First-principles data

With PBE+D3(BJ), we obtain for trigonal Se (space group P3₂21) a lowest optical phonon at the zone centre (negative if imaginary) of 125.2 cm⁻¹.
With PET-OMat-S (machine-learned potential), we obtain for CdSb (space group Pmmm) (remark: doubtful: it relaxed to a cell whose proportions differ from the given one's by over 8%) a volume of 27.1 Å³ per atom. Experiment gives CdSb (Pbca) a volume of 28.46 Å³/atom (diffraction).
Calculations on PbGe₄Se₃Te₂ (space group R3m) ((0001) biaxial strain, ε_∥ = +2.4%, ε_⊥ = 0) with r²SCAN yield an electron effective mass of 0.25 electron masses.
With PET-OMat-S (machine-learned potential), we obtain for Sr₂CuWS₆ (space group Fm-3m) a formation energy of -0.82 eV per atom.
With PW91, we obtain for Mn₆PtAl₂ (space group P-62m) (remark: doubtful) a density of states within about 0.2 eV of the Fermi level of 1.162 states/eV per atom.
With PBEsol, we obtain for TiZrGe₂O₈ (space group I-4m2) (with the lattice vectors of HfZrGe₂O₈) a mean distance to the nearest neighbour of 1.824 Å and a mean distance from the Ti site to its 8 nearest neighbours of 2.156 Å.
Calculations on La₂PtAuAl₆ (space group Cm) (1 GPa) with PBEsol yield a longest distance from Au to its first shell of neighbours of 2.553 Å and a change in volume of -1.026 %.
With LDA, we obtain for orthorhombic LaTaO₄ a theoretical band gap of 3.26 eV.
Calculations on Ba₂H₃NO₆ (space group P-62m) with PBEsol yield an electron effective mass of 3.35 electron masses.
With LDA, we obtain for ordered WS₀.₅Te₁.₅ (space group P-3m1) a theoretical band gap of 0.00 eV.
Calculations on ordered In₀.₅Al₀.₅Sb (space group P-4m2) (uniaxially strained by +1% along [100]) with mBJ yield a hole mass (harmonic mean over directions) of 0.162 m_e.
Calculations on In2GaAlO6 (space group R3) (+3% biaxial strain in the (11-20) plane) with PBEsol yield a theoretical smallest direct gap of 1.864 eV.
With PBEsol+SOC, we obtain for a 2D slab of AlBAs₂ (with the lattice vectors of AlBP₂) an ionization energy of 4.89 eV.
Calculations on La3Al3N2O6 (space group Cm) (-3% uniaxial strain along [010]) with PBEsol yield a longest distance from La to its first shell of neighbours of 2.687 Å and a mean transverse strain of 0.850 %.
With r²SCAN, we obtain for GaZn (space group P4/mmm) a formation energy of 0.12 eV per atom.
Calculations on Fe₃RhN (space group Pm-3m) with LDA yield a volume of 10.2 Å³ per atom.
With PBEsol, we obtain for Co₂ZrSnH₆ (space group Amm2) ((001) biaxial strain, ε = -0.8%) a density of states within about 0.2 eV of the Fermi level of 0.493 states/eV per atom, a spin polarisation near the Fermi level of -9.27 %, a largest spin moment on one atom of 0.348 μB, an energy relative to the unstrained cell of 0.940 meV/atom and a mean in-plane stress, positive in tension of -1.957 GPa.
Calculations on InPO3 (space group R3m) with rev-vdW-DF2 yield an electron effective mass of 0.18 electron masses.
With PBE, we obtain for Mg₂ZrTiO₆ (space group P4/mmm) a volume of 12.6 Å³ per atom.
Calculations on a sheet of WO2 with HSE06 yield a theoretical band gap of 2.05 eV.
Calculations on ZrRuCoSi2 (space group I-4m2) with PET-OMat-S (machine-learned potential) yield a volume of 14.7 Å³ per atom.
Calculations on MgZnPI (space group P3m1) (8 GPa) with PBE yield a hole mass (harmonic mean over directions) of 0.591 m_e.
With PBE, we obtain for a sheet of CdZnF4 an electron effective mass of 0.56 electron masses.
Calculations on willemite-II Si₃N₄ with PW91 yield a formation energy of -1.13 eV per atom. In the lab, Si3N4 (P63) shows a formation enthalpy of -828 kJ/mol (powder, 298.15 K, fluorine combustion calorimetry).
Calculations on ordered W₀.₅Mo₀.₅S₂ (space group P-6m2) ((0001) biaxial strain, ε = +1.2%) with PBEsol+SOC (remark: doubtful) yield an electron effective mass of 0.65 electron masses.
With HSE06@PBE, we obtain for HfSn₃O₈ (space group P-4m2) (8 GPa) a theoretical band gap of 2.82 eV.
Calculations on Cd₃ZnSSe₃ (space group Cm) ((001) biaxial strain, ε = +1%) with PBE yield a theoretical smallest direct gap of 0.550 eV.
Calculations on TaMo₂ (space group Fmmm) with PET-MAD-S 1.6 (machine-learned potential) yield a volume of 16.4 Å³ per atom.
With PBE, we obtain for SnGe₃Si₂N₈ (space group Pm) (uniaxially strained by +0.75% along [100]) a volume of 12.6 Å³ per atom.
With PBE, we obtain for CdZrN₂ (space group R-3m) a volume of 13.1 Å³ per atom.
Calculations on Cd₆S₅Se (space group Cm) ((001) biaxial strain, ε = +2%) with MACE-MPA-0 (machine-learned potential) yield an energy relative to the unstrained cell of 3.702 meV/atom and a mean in-plane stress, positive in tension of 1.092 GPa.
Calculations on a sheet of ReSTe (on the lattice of NbSTe) with RPBE (remark: doubtful) yield a largest spin moment on one atom of 0.050 μB.